Computed values

wurtzite ZnS, structure from r2SCAN relaxation by CAM-B3LYP => calculated minimum direct band gap 6.15 eV [lab value: band gap = 3.91 eV (2H, 2 K, gap at Gamma)]
zinc-blende GaAs by PBE0 => atomic volume 22.9 Å³/atom [lab value: volume = 22.59 Å³/atom (diffraction)]
bcc Cr by SCAN => atomic volume 12.5 Å³/atom [lab value: volume = 11.99 Å³/atom (diffraction)]
Al20 La1 Ti2 [Fd-3m, #227] by B3LYP => atomic volume 17.8 Å³/atom [lab value: volume = 17.52 Å³/atom (298 K, diffraction)]
wurtz-stannite Cu2CdSiS4 by hybrid DFT (HSE06) => formation energy -0.66 eV per atom
Sc5 Sn3 [P63/mcm, #193] by DFT (r2SCAN) => magnetic moment 0.04 μB/atom
monazite CePO4 by r2SCAN+D4 => magnetic moment 0.17 μB/atom
Ta2AlC MAX phase [P63/mmc] by PBEsol, harmonic, on the crystal relaxed again in that (remark: without LO-TO splitting) => highest phonon wavenumber at q = 0 (without LO–TO splitting) 681 cm⁻¹